crystal  space group  system  observed  functional  remark  result
cubic perovskite AlBiO₃  -  under 10 GPa  -  r2SCAN  -  mean electron effective mass 0.21 m_e
Mg3ZnO4  R-3m  -  -  PBE  -  volume 9.7 Å³/atom
SnGe₂Te₃  #8  ε_biax = -3% in the (100) plane, all other strains zero  -  PBE  -  calculated band gap 0.15 eV
SbNb₂PO₁₀  #6  -  -  PET-OMAD-S (machine-learned potential)  -  volume 13.9 Å³/atom
In₂GaPAs₂  #156  -  -  r2SCAN  -  volume 25.7 Å³/atom
MgTaReZn  #216  -  -  PBEsol  -  density 12.09 g/cm³; mean distance to the nearest neighbour 2.731 Å; lattice constant a 6.307 Å; mean distance from the Mg site to its 8 nearest neighbours 2.731 Å
TiCl3  -  sheet  -  revPBE  -  net magnetic moment 0.25 μB/atom
NbMo₂  #69  keeping the WMo₂ lattice  -  PBEsol  -  density of states within about 0.2 eV of the Fermi level 0.521 states/eV per atom; mean Fermi velocity 8.301 10⁵ m/s
HfCr₂N₃  #139  -  -  PBE  -  density of states within about 0.2 eV of the Fermi level 0.307 states/eV per atom; spin polarisation near the Fermi level 19.72 %; largest spin moment on one atom 2.568 μB
In₂AlP₃  #119  -  -  PBE  -  density 3.967 g/cm³; mean distance to the nearest neighbour 2.486 Å; lattice constant a 4.099 Å; lattice constant c 17.41 Å; mean distance from the P site to its 4 nearest neighbours 2.513 Å
normal spinel Mg₂SnO₄  -  -  -  PBE  -  lowest optical phonon at the zone centre (negative if imaginary) 143.1 cm⁻¹; mean electronic relative permittivity 3.872; long-wavelength refractive index (mean over directions) 1.968; birefringence (extraordinary less ordinary index) 0.000
Al2NP  P3m1  -  -  PET-OMat-S (machine-learned potential)  without LO-TO splitting  highest zone-center phonon frequency 625 cm-1
Hf₂Zr₃S₁₀  -  free-standing 2D crystal, -2.4% in-plane biaxial strain  -  PBE  -  ionization energy 6.25 eV
AlSb  -  -  smallest direct gap 2.3 eV (zincblende, 295 K, critical point E0, electroreflectance)  PBE  -  calculated smallest direct gap 1.272 eV
MgZnO₂  #26  -  -  PBE  -  energy relative to the P3m1 order -2.267 meV/atom
ZrN  Fm-3m  on the lattice of InN  unstrained ZrN (Fm-3m): bulk modulus 248 GPa  r2SCAN  -  bulk modulus 217 GPa
Mg₄Se₃Te  #8  -  -  PBE  doubtful: it includes the strain energy of another functional's geometry  formation energy -1.15 eV/atom
LaGa2  P6/mmm  -0.75% biaxial strain in the (0001) plane  unstrained LaGa2 (P6/mmm): volume 23.79 Å³/atom (diffraction)  PBEsol  -  volume 23.0 Å³/atom
KNbWO₆  #74  -  -  PBEsol  -  volume 15.4 Å³/atom
BaZrS₃  #194  -  -  LDA  -  volume 23.5 Å³/atom
AlN  -  -  band gap 6.1 eV (direct)  AM05  -  calculated band gap 4.05 eV
ZrSe₂  -  free-standing 2D crystal  -  PBEsol  -  mean distance to the nearest neighbour 2.674 Å; height between the outermost atoms 3.158 Å; lattice constant a 3.738 Å; mean distance from the Zr site to its 6 nearest neighbours 2.674 Å
Ba₂MnFeO₆  #123  -  -  r2SCAN+rVV10  -  net magnetic moment 0.71 μB/atom
alpha-MoCl₃  #12  -  -  HSE06@PBE  -  calculated band gap 2.72 eV